Calculated properties

crystal	symmetry	system	functional	remark	result	experiment
beta-PbO2	P42/mnm	-	revPBE+D3	-	cell volume per atom 14.5 A^3/atom	volume 13.88 Å³/atom (diffraction)
cubic Laves phase Pt<sub>2</sub>Gd	-	-	PBE0	-	lattice parameter a 7.678 Å	a = 7.637 Å (MgCu2 type)
Sr<sub>2</sub>V<sub>3</sub>O<sub>18</sub>Se<sub>5</sub>	Pnma, no. 62	-	B3LYP	in its own antiferromagnetic order	net spin moment 0.00 μB/atom	-
CoSn-type PbRh	-	r2SCAN-optimized structure	RPA	-	cohesive energy per atom 4.45 eV/atom	-
Fe<sub>2</sub>LuO<sub>4</sub>	R-3m, no. 166	-	r2SCANh	-	calculated smallest direct band-gap energy E<sub>g</sub>,dir 1.19 eV	band gap 0.5 eV (optical spectroscopy)
Ga<sub>5</sub>Y<sub>3</sub>O<sub>12</sub>	Ia-3d, no. 230	-	optB86b-vdW	-	lattice parameter a 12.334 Å	a = 12.27 Å (garnet)
As2O5	P212121	-	B3LYP	-	formation energy -1.06 eV/atom	formation enthalpy -1.3542 eV/atom (298 K)
Cu<sub>3</sub>Ba<sub>2</sub>NaS<sub>5</sub>	C2/m, no. 12	r2SCAN-optimized structure	PBE0	-	calculated smallest direct band-gap energy E<sub>g</sub>,dir 2.78 eV	-
L12-ordered PtFe<sub>3</sub>	-	-	r2SCAN+rVV10	-	spin magnetic moment μ<sub>S</sub> on the iron atom 3.10 μ_B; spin magnetic moment μ<sub>S</sub> on the platinum atom 0.39 μ_B	ordered moment 2.7 μB (Cu3Au type, for Fe, 4.2 K, atomically ordered), ordered moment 0.5 μB (Cu3Au type, for Pt, 4.2 K, atomically ordered)
AlCl₃ (aluminum chloride)	C2/m	-	LAK	-	lattice parameter a 5.964 Å; cell length b 10.321 Å; unit-cell parameter c 6.148 Å; interaxial angle β 108.34 °	a = 5.914, b = 10.234, c = 6.148 Å (diffraction structure refinement, on the paper's own axes)
CaI<sub>2</sub>	P-3m1, no. 164	using the r2SCAN-rVV10 relaxed structure	LC-ωPBE	-	calculated smallest direct band-gap energy E<sub>g</sub>,dir 9.98 eV	-
Ti<sub>3</sub>Na<sub>2</sub>O<sub>7</sub>	P2<sub>1</sub>/m, no. 11	-	PBE0	-	calculated E<sub>g</sub> 5.65 eV	optical gap 3.7 eV (pristine, undoped, UV-vis diffuse reflectance)
Bi<sub>2</sub>Ge<sub>3</sub>O<sub>9</sub>	P6<sub>3</sub>/m, no. 176	-	revTPSS	-	elastic modulus C<sub>33</sub> 71.0 GPa; elastic modulus C<sub>44</sub> 25.2 GPa; elastic modulus C<sub>66</sub> 42.0 GPa	-
Cs	Fm-3m	-	r2SCAN+D4	-	lattice parameter a 7.896 Å	-
SmScO3	Pnma	-	r²SCAN	-	total (electronic + ionic) dielectric constant 23.9	static permittivity 24 (capacitance at room temperature)
alpha-AlO<sub>2</sub>H	-	-	PBEsol	-	formation energy -2.39 eV/atom	formation enthalpy -2.591 eV/atom (diaspore, 298 K)